Computed values

At the MACE-MPA-0 (machine-learned potential) level, ordered Cd0.5Zn0.5O (P3m1, no. 156) (in the MgZnO2 lattice) shows a second-order elastic constant C11 of 218.3 GPa, a second-order elastic constant C12 of 214.3 GPa, a second-order elastic constant C13 of 207.8 GPa, a second-order elastic constant C33 of 253.7 GPa and a second-order elastic constant C44 of -8.57 GPa.

According to PET-OMat-S (machine-learned potential), PdS2 (Pa-3, no. 205) (in the PdSe2 lattice) has a second-order elastic constant C11 of -6.19 GPa, a second-order elastic constant C12 of 51.34 GPa and a second-order elastic constant C44 of 24.54 GPa.

According to PET-OMat-S (machine-learned potential), Nb3Sn (Pm-3m, no. 221) (remark: doubtful: the cell is unstable against strain in DFT) has a second-order elastic constant C11 of 139.6 GPa, a second-order elastic constant C12 of 149.8 GPa and a second-order elastic constant C44 of 82.84 GPa.

According to MACE-MPA-0 (machine-learned potential), BeMnN2 (P63/mmc, no. 194) has a second-order elastic constant C11 of 36.46 GPa, a second-order elastic constant C12 of 440.8 GPa, a second-order elastic constant C13 of 104.5 GPa, a second-order elastic constant C33 of 418.1 GPa and a second-order elastic constant C44 of 12.85 GPa.

Experimentally, Pt (Fm-3m) has a C11 of 347 GPa (cubic, single crystal, 298 K), a C12 of 251 GPa (fcc) and a C44 of 73.4 GPa (single crystal, 300 K, inelastic X-ray scattering). According to GFN1-xTB (tight binding), Pt has a second-order elastic constant C11 of 196.9 GPa, a second-order elastic constant C12 of 189.9 GPa and a second-order elastic constant C44 of -15.77 GPa.

At the MACE-MPA-0 (machine-learned potential) level, Pb6S7Zn (R-3m, no. 166) shows a second-order elastic constant C11 of 14.09 GPa, a second-order elastic constant C12 of 97.73 GPa, a second-order elastic constant C13 of 42.95 GPa, a second-order elastic constant C33 of 80.43 GPa and a second-order elastic constant C44 of 11.83 GPa.

At the SevenNet-0 (machine-learned potential) level, KNbS3 (R3m, no. 160) shows a second-order elastic constant C11 of 66.66 GPa, a second-order elastic constant C12 of 38.66 GPa, a second-order elastic constant C13 of 31.41 GPa, a second-order elastic constant C33 of 64.38 GPa and a second-order elastic constant C44 of 0.60 GPa.

According to PET-OMAD-S (machine-learned potential), Cl3Ge2Hg2N3 (R3, no. 146) has a second-order elastic constant C11 of 146.8 GPa, a second-order elastic constant C12 of 132.4 GPa, a second-order elastic constant C13 of 39.70 GPa, a second-order elastic constant C33 of 65.72 GPa and a second-order elastic constant C44 of -7.32 GPa.